{"formula": "elpasolite (K2NaAlF6)", "case": "neutral vacant potassium site (VK), 40-atom cell, from the pure elements", "xc": "SevenNet-0+D3(BJ) (machine-learned potential)", "defect formation energy [eV]": 5.29}
{"formula": "S1 Se2 Te1 Zr2", "case": "two-dimensional crystal", "xc": "hybrid DFT (HSE06)", "remark": "doubtful: it includes the strain energy of another functional's geometry", "alloy formation energy referenced to the corresponding ZrSSe and ZrTeSe sheets [meV/atom]": 0.246}
{"formula": "Ag2CuSn", "sg": "P21/m", "case": "(010) surface, 4.6 Å film", "xc": "PBEsol+D3(BJ)", "DOS within ~0.2 eV of E_F [states/eV per atom]": 0.464}
{"formula": "Li1 O3 Os1", "sg": "R-3c", "xc": "AM05", "mean atomic volume [Å^3/atom]": 9.8}
{"formula": "MoSi2-type Ti2Zn", "xc": "DFT-PBE", "mean atomic volume [Å^3/atom]": 16.3}
{"formula": "Al1 Pd2", "sg": "Pnma", "case": "(010)-oriented surface, 4.1 Å film", "xc": "DFT-PBE", "γ_surf [J m-2]": 1.54}
{"formula": "Li3 Nb1 S4", "sg": "P-43m", "case": "substitutional arsenic on the sulfur site (AsS), 25% As", "xc": "HSEsol", "computed largest spacing between adjacent energy levels near the Fermi level [eV]": 2.243, "computed HOMO-LUMO energy gap ΔE_HL [eV]": 0.000, "M_tot per cell [μ_B]": 1, "max. atomic spin moment m_s [μ_B]": 0.333}
{"formula": "hexagonal CdTe", "case": "(10-10)-oriented surface, 15.9 Å film", "xc": "DFT-PBE", "remark": "doubtful: it includes the strain energy of another functional's geometry", "γ_surf [J m-2]": 0.24}
{"formula": "Al2 As3 Ga1 In1 Sb1", "sg": "P1", "xc": "DFT (r2SCAN)", "lattice parameter along the a axis [Å]": 7.235, "lattice constant b [Å]": 8.340, "lattice parameter c [Å]": 8.348}
{"formula": "B3N2P", "sg": "P3m1", "case": "neutral B vacancy (next to 4 N), 24-atom cell", "xc": "r²SCAN+rVV10", "remark": "doubtful", "DOS within ~0.4 eV of E_F [states/eV per atom]": 0.107}
{"formula": "Al3 As2 Sb1", "sg": "Imm2", "xc": "DFT (LDA)", "remark": "doubtful", "orientationally averaged effective hole mass (harmonic average) [m0]": 0.201}
{"formula": "Al6 Co2 Cu3 Rh1", "sg": "Cmmm", "xc": "LAK", "remark": "doubtful", "max. atomic spin moment m_s [μ_B]": 1.166}
{"formula": "Al2 O3", "sg": "R-3", "experiment": "Al2 O3 (R-3c): volume 8.48 Å³/atom (diffraction)", "xc": "SevenNet-l3i5 (machine-learned potential)", "mean atomic volume [Å^3/atom]": 9.2}
{"formula": "Al1 In1 O3", "sg": "Cc", "case": "(010)-oriented surface, 12.3 Å film", "xc": "HSE06@PBE", "IP [eV]": 7.86}
{"formula": "Hg1 S2 Zn1", "sg": "P3m1", "case": "(11-20)-oriented surface, 5.9 Å film", "xc": "DFT-PBEsol", "computed band gap [eV]": 1.83}
{"formula": "Ge1 Si5 W3", "sg": "Cm", "case": "substitutional arsenic on the silicon site (AsSi) (site 1 of 5), 1 in 15", "xc": "DFT-PBEsol", "substitutional energy [eV]": 1.21}